First-principles data

1. FeB-type zirconium monogermanide: vdW-DF3-opt1 (remark: doubtful: it includes the strain energy of another functional's geometry) formation enthalpy -0.87 eV/atom
2. triclinic PS4Sr (space group P-1): MACE-MPA-0 (machine-learned potential) formation enthalpy -0.90 eV/atom
3. BaCdZn2 (space group R3m): r2SCAN+SOC formation enthalpy -0.21 eV/atom
4. α-arsenic, uniaxial [1-100] strain of -1%: r2SCAN+D3(BJ) lattice parameter a 3.732 Å, mass density 5.743 g/cc, average nearest-neighbour interatomic distance 2.501 Å, minimum distance from As to its nearest neighbors 2.501 Å, longest As bond length in the first coordination shell 2.512 Å, mean transverse normal strain 0.592 % [measured: unstrained As (R-3m): a = 3.762, c = 10.542 Å (diffraction); unstrained As (grey metallic (rhombohedral), R-3m): density 5.72 g/cm³]
5. monoclinic GePt4Si2SnZr4 (space group Pm), uniaxial [001] strain of +1.2%: r2SCAN meta-GGA calculated bandgap 1.23 eV
6. orthorhombic GaO6Y3 (space group Cmc21), external pressure of 5 GPa: r2SCAN meta-GGA m_e* 0.50 m_0
7. orthorhombic AlBaO4Y (space group Imma): DFT (PBEsol) volume per atom 14.5 Å^3/atom
8. tetragonal Ge2Rh2U (space group I4/mmm): HISS calculated bandgap 0.00 eV [measured: Ge2Rh2U (phase not stated): band gap 0 eV (a metal, no gap)]
9. B2 MnPd (space group Pm-3m), -3% biaxial strain in the (111) plane: r2SCAN meta-GGA (remark: not the ground state) volume per atom 14.6 Å^3/atom [measured: unstrained MnPd (Pm-3m): volume 15.63 Å³/atom (diffraction)]
10. monoclinic ordered Sn0.5Si3.5C (space group Cm), (001) in-plane biaxial strain of +1.6%: MACE-MPA-0 (machine-learned potential) volume per atom 17.6 Å^3/atom
11. trigonal Br6CdPb2 (space group P-31m): HSE06+BSE refractive index at 589 nm including excitonic effects 2.486
12. tetragonal MoPd7 (space group I4/mmm), (100) in-plane biaxial strain of -0.75%: MEAM (force field) E_strained − E_unstrained 0.872 meV per atom, average in-plane normal stress (+ tensile, − compressive) -1.284 GPa
13. rhombohedral Pb2Rh3S2 (space group R-3m), (0001) in-plane biaxial strain of -0.8%: optB88-vdW density of states within about 0.2 eV of the Fermi energy 0.490 states/eV per atom, E_strained − E_unstrained 1.125 meV per atom, average in-plane normal stress (+ tensile, − compressive) -1.452 GPa
14. cubic AsTe (space group Fm-3m): DFT (PBEsol) volume per atom 24.9 Å^3/atom
15. WMoS3Se, sheet, +2% uniaxial strain in its plane, at right angles to a shortest lattice vector, other dimensions held: mTASK (remark: doubtful) VBM depth below vacuum 5.85 eV
16. orthorhombic N6Sb4Se (space group Pnnm): DFT (PBEsol) (remark: doubtful: it relaxed to a cell whose proportions differ from the given one's by over 8%) calculated smallest direct gap 0.310 eV
17. trigonal Ba3FeMn2O9 (space group P3m1), (0001) in-plane biaxial strain of -0.75%: r2SCAN meta-GGA volume per atom 12.1 Å^3/atom
18. monoclinic Br5Cu3K2 (space group C2/m): SevenNet-l3i5+D3(BJ) (machine-learned potential) (remark: without LO-TO splitting) highest-frequency Γ mode without LO–TO splitting 186 cm^-1
19. AuCu3Sn4 (space group P-3m1): PET-MAD-S 1.6 (machine-learned potential) G_VRH 28.59 GPa, E_VRH 76.96 GPa, elastic stiffness constant C11 112.8 GPa, elastic stiffness constant C12 77.17 GPa, elastic stiffness constant C13 53.99 GPa, elastic stiffness constant C33 155.6 GPa
20. D03-ordered triiron aluminide, uniaxial [110] strain of +0.75%: DFT-LDA volume per atom 10.9 Å^3/atom
21. tetragonal B2Co2LaO3Y2 (space group I4/mmm): r2SCAN meta-GGA lattice parameter a 3.524 Å, unit-cell parameter c 20.29 Å, mass density 6.645 g/cc, average nearest-neighbour interatomic distance 2.069 Å
22. ZrGeO4 (space group R-3m): MACE-MPA-0 (machine-learned potential) elastic stiffness constant C44 167.0 GPa, Poisson's ratio from the Hill-averaged bulk and shear moduli 0.349, isotropic aggregate V_P 7.113 km s⁻¹, aggregate shear-wave velocity V_S 3.429 km s⁻¹, Debye characteristic temperature from elastic data 525.6 K
23. tetragonal Au2Nb2Ta (space group I4/mmm): r2SCAN+SOC density of states within about 0.2 eV of the Fermi energy 0.660 states/eV per atom
24. orthorhombic AgBa4CuSi6 (space group Fmm2): HSE06 hybrid DFT formation enthalpy -0.46 eV/atom
25. hexagonal AsAuSr (space group P-6m2), (0001) in-plane biaxial strain of +2.4%: r2SCAN meta-GGA density of states within about 0.2 eV of the Fermi energy 0.141 states/eV per atom, E_strained − E_unstrained 15.21 meV per atom, average in-plane normal stress (+ tensile, − compressive) 3.993 GPa
26. BaInO3 (space group Pm-3m): DFT (PBEsol) volume per atom 14.8 Å^3/atom
27. hexagonal B2Rh3Yb (space group P6/mmm): r2SCAN meta-GGA lattice parameter a 5.518 Å, unit-cell parameter c 2.904 Å, mass density 10.92 g/cc, average nearest-neighbour interatomic distance 2.280 Å
28. Y4Li4Se3STe4 (space group Pm): HSE06 hybrid DFT (remark: doubtful) m_e* 0.80 m_0
29. monoclinic AsBiIr2S2 (space group P21): vdW-DF-C09 (remark: doubtful: it includes the strain energy of another functional's geometry) formation enthalpy -0.42 eV/atom
30. pyrite-type palladium(II) fluoride: PBEsol+DMFT maximum dynamically screened moment of a d shell in the paramagnetic state 1.856 μ_B, maximum equal-time d-shell moment 1.894 μ_B
31. trigonal GaIn5P3Sb3 (space group P3m1), uniaxial [0001] strain of +1.2%: PET-MAD-S 1.6 (machine-learned potential) E_strained − E_unstrained 1.147 meV per atom, σ (uniaxial, tension positive) 1.058 GPa
32. rhombohedral Cl6KNaSr2 (space group R3), uniaxial [11-20] strain of +1.5%: HSE06 hybrid DFT volume per atom 31.8 Å^3/atom